Simulation summary

monoclinic Ag1 B2 Cu1 S2 Se2 [C2, no. 5] ((010) biaxial strain, ε = -1.6%) was studied in HSE06+BSE, where its n(589 nm) with excitonic effects equals 3.079.
Within rev-vdW-DF2, monoclinic Ba1 In2 Se3 Te1 [C2, no. 5] ((100) biaxial strain, ε = -3%) is found to have a calculated direct band gap of 1.448 eV.
rhombohedral zirconium disulphide [R3̄m, no. 166] was studied in r2SCAN+rVV10 (remark: without LO-TO splitting), where its ω_max(Γ) equals 325 1/cm. Experiment gives ZrS2 (P-3m1) a highest zone-centre phonon of 335 cm⁻¹ (Raman at room temperature).
Within HSE06, trigonal Ag1 F6 Na1 Ti1 [P312, no. 149] (remark: doubtful) is found to have a hole eff. mass (directional harmonic avg.) of 8.694 m_0.
rhombohedral Ag3 Na3 Sb2 [R3̄m, no. 166] was studied in r2SCAN, where its hole eff. mass (directional harmonic avg.) equals 0.289 m_0.
HfZr4Ga [P4/mmm] was studied in HSE06 (remark: doubtful: it includes the strain energy of another functional's geometry), where its E_f equals -0.14 eV per atom.
rhombohedral Mo1 Ta2 W4 [R3̄m, no. 166] was studied in rVV10, where its volume per atom equals 16.9 Å3/atom.
Within HSE06, tetragonal Cd1 O2 Zn1 [P4/mmm, no. 123] (+3.6% uniaxial strain parallel to [001]) (remark: doubtful) is found to have a calculated direct band gap of 2.547 eV.
Within r2SCAN, trigonal tin monocarbide [P3m1, no. 156] ((0001) biaxial strain, ε = +2.4%) is found to have a lattice strain perpendicular to the (0001) planes of -0.802 %.
Within HSE06, monoclinic Bi1 I1 Mg1 S2 [C2/m, no. 12] is found to have a calculated electronic band gap of 2.46 eV.
rutile-type iridium(IV) oxide was studied in r2SCAN (remark: without LO-TO splitting), where its ω_max(Γ) equals 755 1/cm. In the lab, it shows a highest zone-centre phonon of 752 cm⁻¹ (rutile, A1g, highest of Raman-active modes only, Raman scattering).
Within r2SCAN, cubic Co1 Si1 Sn1 [F4̄3m, no. 216] (constrained to the CoAlSi lattice) is found to have a total magnetic moment per atom of 0.00 μB per atom.
Within SevenNet-0+D3(BJ) (machine-learned potential), triclinic Ag1 Al1 Br1 Cl3 [P1, no. 1] is found to have a bulk modulus B0 of 13 GPa.
beta-beryllium monoxide was studied in BEEF-vdW, where its E_f equals -2.78 eV per atom. In the lab, BeO (bromellite, P63mc) shows a formation enthalpy of -609.4 kJ/mol, or -3.158 eV/atom (298.15 K).
Within r2SCAN+rVV10, Nb2MoCo [P4/mmm] (+3.6% uniaxial strain along [001]) is found to have a D(E) averaged from about 0.2 eV below to about 0.2 eV above EF of 0.647 states/eV per atom, a Fermi-surface average of vF of 3.835 10⁵ m/s, a spin polarization P close to the Fermi level of 47.63 % and a maximum site-projected spin moment of 1.634 μ_B.
Ga2BP3 [P3m1] was studied in PET-OMat-S (machine-learned potential), where its volume per atom equals 17.7 Å3/atom.